First-principles data

formula  space group  system  experimental value  method  net magnetic moment μ [μB/atom]
tetragonal BaMn₄P₄Y  P4/mmm  3 GPa  -  PBEsol+SOC  0.7
cubic AlCo₈Fe₄Si₃  Pm3̄m  (001) biaxial strain, ε = +3%  -  LDA  1.2
tetragonal LuMn₂Sn₂  I4/mmm  same cell size and shape as LuMn₂Ge₂  -  PBEsol  0.7
ZrPt5Co2  I4/mmm  spins ferromagnetic  -  PBEsol  0.6
trigonal Se₁₀Sn₃V₂  P3̄m1  -  -  M06-SX  0.1
RhCoHgAl  F-43m  -  -  LDA  0.0
orthorhombic copper manganese tin sulfide (Cu₂MnSnS₄)  Aem2  -  Cu2MnSnS4 (I-42m): saturation moment per atom 0.5875 μB (in a saturating field, 1.4 K, vibrating-sample magnetometry)  r2SCAN  0.6
orthorhombic Al₄Co₂Ir₃  Pmmm  parallel spins  -  PBEsol  0.4
tetragonal Fe₇Pb  I4/mmm  -  -  SCAN+rVV10  2.2
trigonal SSe₃TaV  P3m1  -  -  r2SCAN+rVV10  0.2
rhombohedral Al₂Fe₄Mn  R3̄m  2 GPa  -  PBEsol+SOC  1.4
cubic Ni₇Si  Fm3̄m  +1.2% [111] uniaxial strain  -  SOGGA  0.3
Ta3Nb2Fe  Cmmm  spins alternating (001) planes  -  r2SCAN  0.0
Na3MnCl5  I4/mcm  -  -  PBEsol  0.6
tetragonal Al₂IrMn₂PtRh₂  P4̄m2  -  -  HSEsol  1.2
cubic CoNi₃Se₄  P4̄3m  (110) biaxial strain, ε = -0.5%  -  mBEEF  0.2